| crystal | space group | case | method | calculated direct gap Eg,dir [eV] | experiment |
|---|---|---|---|---|---|
| CdZnO2 | R3m | at 4 GPa | mBJ | 1.651 | - |
| ZrO2 | I4/m | - | HSE03 | 5.626 | ZrO2 (monoclinic, P21/c): smallest direct gap 5.3 eV (electron energy loss spectroscopy) |
| wurtzite AlN | P63mc | - | hybrid DFT (HSE06) | 5.353 | band gap 6.0 eV (direct) |
| potassium lanthanum zirconium oxide (KLaZr2O6) | Amm2 | - | DFT-PBE | 3.590 | - |
| spinel CdY2Se4 | Fd-3m | under +1.5% shear between [110] and [001] | HSE06@PBE | 1.456 | - |
| hafnium tin oxide (Hf3SnO8) | I-42m | - | DFT-PBE | 3.677 | - |
| ordered AlSb0.25P0.75 | P-43m | using the Al4AsP3 cell parameters | HSE06@PBE | 1.042 | - |
| zirconium germanate | P-4m2 | - | DFT-PBEsol | 0.955 | - |
| ordered Mg0.5Cd0.5SnO3 | R3 | (0001) biaxial strain, ε = -0.5% | HSE06@PBE | 3.478 | - |
| ordered Ga0.5Al1.5O3 | R3 | uniaxial [0001] strain of +4.5% | PBE0@PBE | 6.996 | Ga0.5Al1.5O3 (alloy, R-3c): band gap 7.88 eV (film, XPS energy-loss onset) |
| CdSiNSb | P3m1 | at 1.5 GPa | PBE0 | 0.869 | - |
| ScTaO4 | P-4m2 | - | PW91 | 2.872 | - |
| SnGeSi2O8 | Pm | -1% biaxial strain in the (010) plane | DFT (r2SCAN) | 2.852 | - |
| SnSb2O6 | R3 | - | r²SCAN+rVV10 | 2.529 | - |
| alpha-BeCl2 | Ibam | -2% biaxial strain in the (100) plane | GW (G₀W₀@PBE) | 9.413 | - |
| silica | I4/mcm | - | rev-vdW-DF2 | 5.235 | SiO2 (P42/mnm): optical gap 8.75 eV (single crystal, 290 K, optical absorption threshold) |
| barium tin oxide (BaSnO2) | P4mm | (001) in-plane biaxial strain of -2.25%, no out-of-plane cell relaxation | DFT-PBE | 1.433 | - |
| ordered In0.5Sc0.5N | P3m1 | - | PW91 | 1.498 | - |
| B3Al2Sb5 | I-4m2 | - | r²SCAN0 | 1.429 | - |
| cubic barium fluoride | - | - | rev-vdW-DF2 | 6.539 | smallest direct gap 11.0 eV (fluorite, single crystal, Γ15-Γ1 interband transition, above exciton peak, reflection spectra) |
| sinoite (disilicon dinitride oxide) | - | (001) in-plane biaxial strain of +2.4%, no out-of-plane cell relaxation | DFT-PBE | 4.450 | - |
| Mo2SSe3 | - | sheet, +0.75% biaxial strain in its plane | HSE06@PBE | 2.085 | - |
| hafnium tin sulfide (HfSnS4) | P-3m1 | uniaxial [11-20] strain of -0.5% | PBE+D3(BJ) | 1.585 | - |
| ordered WSe1.5S0.5 | - | 2D sheet, in-plane εxx = εyy = +1% | HSE06@PBE | 1.947 | - |